DFT results

* In3PtPd2Ti3 [P-62m, hexagonal], +2.4% uniaxial strain along [0001]: HISS (remark: doubtful) average volume per atom 18 A^3/atom
* Cd2Hg3ZnSe6 [Cm], at 4 GPa: Stillinger-Weber (force field) average volume per atom 25 A^3/atom
* Hf3Ta4N7 [C2/m]: MACE-MPA-0 (machine-learned potential) average volume per atom 11 A^3/atom
* HfZrSr2O6 [Fm-3m, cubic]: r²SCAN+rVV10 average volume per atom 14 A^3/atom
* ErRbS2 [R-3m, rhombohedral]: MACE-MPA-0+D3(BJ) (machine-learned potential) average volume per atom 26 A^3/atom [observed: volume 26.67 Å³/atom (293 K, diffraction)]
* Ag3LaO4 [Pm-3n, cubic]: SevenNet-0 (machine-learned potential) average volume per atom 15 A^3/atom
* Al6AgBa [P4/mmm, tetragonal]: SOGGA average volume per atom 21 A^3/atom
* Al6NbTi [Cmme, orthorhombic], at 4 GPa: MACE-MPA-0 (machine-learned potential) average volume per atom 15 A^3/atom
* Ta2TiZr3Ge4 [Amm2, orthorhombic]: hybrid DFT (HSE06) average volume per atom 18 A^3/atom
* Be5Cd3S4Se4 [P3m1, trigonal], at 4 GPa: r²SCAN+D4 average volume per atom 18 A^3/atom
* NbHf2C2N [Imm2, orthorhombic]: hybrid DFT (HSE06) average volume per atom 12 A^3/atom
* CuBa2O3 [Immm, orthorhombic], -1.2% uniaxial strain along [010]: DFT (r2SCAN) average volume per atom 17 A^3/atom
* Cd2Sn4STe5 [P3m1, trigonal]: DFT-PBEsol average volume per atom 28 A^3/atom
* Mo2Ag3CuTe8 [F222, orthorhombic], +2% biaxial strain in the (010) plane: r²SCAN+rVV10 average volume per atom 32 A^3/atom
* Ba2TiSnS6 [P4mm], -2.4% biaxial strain in the (001) plane: DFT (LDA) (remark: doubtful: it relaxed to a cell whose proportions differ from the given one's by over 8%) average volume per atom 24 A^3/atom
* GaRuMn2N [P4/mmm, tetragonal]: rMS-RPBEl average volume per atom 12 A^3/atom
* MoTi5CrN7 [R3m, rhombohedral]: DFT (r2SCAN) average volume per atom 9 A^3/atom
* MgAuPd2 [P4_2/mmc, tetragonal], +1.5% uniaxial strain along [110]: DFT-PBEsol average volume per atom 16 A^3/atom
* Al2InNAsP [Pm, monoclinic]: DFT-PBEsol average volume per atom 19 A^3/atom
* Ru4Cr [I4/m, tetragonal]: DFT-PBEsol average volume per atom 13 A^3/atom
* TaNa2CsSe3O [Cm, monoclinic], at 2 GPa: hybrid DFT (HSE06) average volume per atom 27 A^3/atom
* Nb2PtNiCu2Al2 [P-4m2]: vdW-DF average volume per atom 15 A^3/atom
* BNH2 [P4_32_12, tetragonal], at 1 GPa: r²SCAN+D3(BJ) average volume per atom 8 A^3/atom [observed: BNH2 (P43212) at ambient pressure: volume 10.14 Å³/atom (diffraction)]
* CoRh3Bi4P4 [P1]: MACE-MPA-0 (machine-learned potential) average volume per atom 20 A^3/atom
* Ba4Sb2S [I4/mmm]: hybrid DFT (HSE06) average volume per atom 44 A^3/atom
* Zn2Si2PSb2As [P1, triclinic]: DFT-PBEsol average volume per atom 23 A^3/atom
* Pt4HfTe10 [C2/m, monoclinic], at 3 GPa: rev-vdW-DF2 average volume per atom 25 A^3/atom
* N [P63/mmc]: vdW-DF-cx average volume per atom 21 A^3/atom
* FeMnNb [Imma, orthorhombic], +1% uniaxial strain along [100]: PET-OMat-S (machine-learned potential) average volume per atom 13 A^3/atom
* Tl5CoFe4 [P4/mmm, tetragonal]: N12 average volume per atom 17 A^3/atom
* GaAgSc [P-6m2, hexagonal]: OFR2 average volume per atom 18 A^3/atom
* ZnCuRhY3Mg3 [P-62c, hexagonal]: PET-MAD-S 1.6 (machine-learned potential) average volume per atom 21 A^3/atom